MgHg (Pm-3m): calculated and measured properties

### Formation energy
| source | value | notes |
|---|---|---|
| r²SCAN | -0.225 eV/atom | calculated |
| GGA-PBE | -0.234 eV/atom | calculated |
| r2SCAN+rVV10 | -0.238 eV/atom | calculated |
| expt. | -56.3 kJ/mol for MgHg, or -0.292 eV/atom | formation enthalpy, 298 K, Knudsen effusion mass spectrometry |

### Melting point
| source | value | notes |
|---|---|---|
| PET-MAD corrected by r2SCAN, by thermodynamic integration | 726 K | calculated |
| expt. | 897 K | polycrystal, heating and cooling curves |
| expt. | 627 °C, or 900 K | - |
| expt. | 630 °C, or 903 K | congruent, approximate, thermal analysis |

### Superconducting temperature
| source | value | notes |
|---|---|---|
| anisotropic Eliashberg theory in PBEsol | 0.7 K | calculated |
| isotropic Eliashberg theory in PBEsol | 0.7 K | calculated |
| expt. | 1.39 K | CsCl type |
| expt. | 1.4 K | B2, CsCl type |

### Band gap
| source | value | notes |
|---|---|---|
| GGA-PBE | 0.00 eV | calculated |
| LDA | 0.00 eV | calculated |
| PBEsol+D3(BJ) | 0.00 eV | calculated |
| r²SCAN | 0.00 eV | calculated |
| r2SCAN+rVV10 | 0.00 eV | calculated |
| GGA-PBEsol | 0.00 eV | calculated |
| expt. | 0 eV | B2, CsCl type, a metal, no gap |

### Lattice constant a
| source | value | notes |
|---|---|---|
| GGA-PBEsol | 3.437 Å | calculated |
| expt. | 3.442 Å | B2 (CsCl type) |
| expt. | 3.449 Å | CsCl type |

### Volume
| source | value | notes |
|---|---|---|
| GGA-PBEsol | 20.31 Å³/atom | calculated |
| r2SCAN+rVV10 | 20.19 Å³/atom | calculated |
| GGA-PBE | 21.47 Å³/atom | calculated |
| PET-OMAD-S (machine-learned potential) | 20.27 Å³/atom | calculated |
| r²SCAN | 20.54 Å³/atom | calculated |
| LDA | 19.56 Å³/atom | calculated |
| expt. | 20.35 Å³/atom | diffraction |